Computed values

With HSE06, we obtain for Ca6S5Se (C2/m) (at 6 GPa) a theoretical minimum direct band gap of 3.829 eV.
Calculations on Na2PtI6 (R-3, No. 148) (uniaxial strain ∥ [11-20]: -3%) with HSE06+D3(BJ) yield a theoretical minimum direct band gap of 2.026 eV, an energy relative to the unstrained structure of 2.168 meV atom⁻¹ and a uniaxial stress (tension positive) of -0.705 GPa.
Calculations on wurtzite beryllium selenide (shear strain of +1.5% between the [1-100] and [11-20] directions) with HSE06 yield a theoretical minimum direct band gap of 4.931 eV. In the lab, unstrained BeSe (zincblende, F-43m) shows a smallest direct gap of 5.5 eV (direct gap at zone centre).
With HISS+SOC, we obtain for NaAsSe3 (C2/m, No. 12) a theoretical minimum direct band gap of 2.188 eV.
With SCAN+rVV10, we obtain for chalcopyrite ZnSnP2 (I-42d) (-1% biaxial strain in the (001) plane) a theoretical minimum direct band gap of 1.141 eV. Experiment gives unstrained ZnSnP2 (I-42d) a band gap of 1.66 eV.
Calculations on InGaAl2N4 (I-4, No. 82) ((001) biaxial strain, ε = -1.5%) with optB86b-vdW yield a theoretical minimum direct band gap of 2.163 eV.
Calculations on K2Sr2AsP (P-4m2, No. 115) (constrained to the K2Ba2AsP lattice) with r²SCAN yield a theoretical minimum direct band gap of 1.320 eV.
Calculations on InAl2PAs2 (P3m1, No. 156) (uniaxial strain ∥ [0001]: +2%) with HSE06 yield a theoretical minimum direct band gap of 1.582 eV.
With TASK, we obtain for Mg2CdO3 (Pmmm, No. 47) (constrained to the Mg2ZnO3 lattice) a theoretical minimum direct band gap of 3.982 eV.
With GW (G0W0 from HSE06), we obtain for SiO2 (P6322) a theoretical minimum direct band gap of 9.294 eV. Experimentally, SiO2 (P42/mnm) has an optical gap of 8.75 eV (single crystal, 290 K, optical absorption threshold).
Calculations on BaAl2SiSe6 (P1, No. 1) ((010) biaxial strain, ε = +2.4%) with r²SCAN yield a theoretical minimum direct band gap of 3.008 eV.
With WC, we obtain for Rb4Au4Se2TeS (Imm2, No. 44) a theoretical minimum direct band gap of 2.046 eV.
With r²SCAN, we obtain for α-magnesium sulfate (under 7.5 GPa) a theoretical minimum direct band gap of 7.307 eV.
With HSE06, we obtain for YSc2InN4 (I4/mmm, No. 139) (under uniaxial strain of +2% in the [110] direction, other dimensions fixed) a theoretical minimum direct band gap of 1.721 eV.
With r²SCAN, we obtain for MgCd4SeTe4 (Imm2, No. 44) a theoretical minimum direct band gap of 1.348 eV.
With HSE06, we obtain for Mo3Se2Te4 (P3m1, No. 156) a theoretical minimum direct band gap of 0.667 eV.
With HSE06, we obtain for LiCd2GaTe4 (I-42m, No. 121) (under 6 GPa) a theoretical minimum direct band gap of 2.541 eV.
Calculations on Tl2CdZnF6 (Fm-3m) (on the lattice of Cs2CdZnF6) with HLE17 yield a theoretical minimum direct band gap of 5.179 eV.
With AM05, we obtain for Si3Ge2Sn (Imm2) a theoretical minimum direct band gap of 0.265 eV.
With GW (G0W0 from r2SCAN), we obtain for Ga2AlPAs2 (P3m1) a theoretical minimum direct band gap of 2.214 eV.
With HSE06, we obtain for BaIn2O4 (Fd-3m, No. 227) (under 6 GPa) a theoretical minimum direct band gap of 3.500 eV. In the lab, BaIn2O4 (monoclinic, P21/c) at ambient pressure shows a band gap of 2.8 eV (powder, diffuse reflectance).
With HSE06, we obtain for half-Heusler TiPtGe (F-43m, No. 216) (under 6 GPa) a theoretical minimum direct band gap of 2.654 eV.
With r2SCAN+D3(BJ), we obtain for LiSc2TaO6 (R3) a theoretical minimum direct band gap of 4.800 eV.
With HSE12, we obtain for SrPbSe2 (R-3m, No. 166) a theoretical minimum direct band gap of 2.351 eV.